First-principles data

Formula  Symmetry  Case  Theory  Remark  Result  experiment
Sc2InO  R-3m  -  MACE-MPA-0 (machine-learned potential)  without LO-TO splitting  highest optical phonon frequency at Γ 318 cm⁻¹  -
CoNiCu6  No. 123  -  EAM (force field)  -  average volume per atom 11.6 Å3/atom  -
rock-salt LiCl  Fm-3m  -  PET-OMat-S (machine-learned potential)  -  average volume per atom 17.0 Å3/atom  volume = 17.00 Å³/atom (diffraction)
K2MgCl2I2  No. 139  at 1.5 GPa  DD-r2SCANH  -  computed band gap 6.39 eV  -
PbSi6C3Ge4  No. 8  -  SevenNet-0 (machine-learned potential)  without LO-TO splitting  highest optical phonon frequency at Γ 694 cm⁻¹  -
C7H5P  Pc  -  HSE06+D3  -  computed smallest valence-to-conduction band gap at the same k-point 4.172 eV  -
Ti3VMoC5  No. 8  -  PET-OMat-S (machine-learned potential)  -  formation enthalpy -0.65 eV atom⁻¹  -
cubic CsTaO3  -  -  r2SCAN  -  average volume per atom 13.9 Å3/atom  -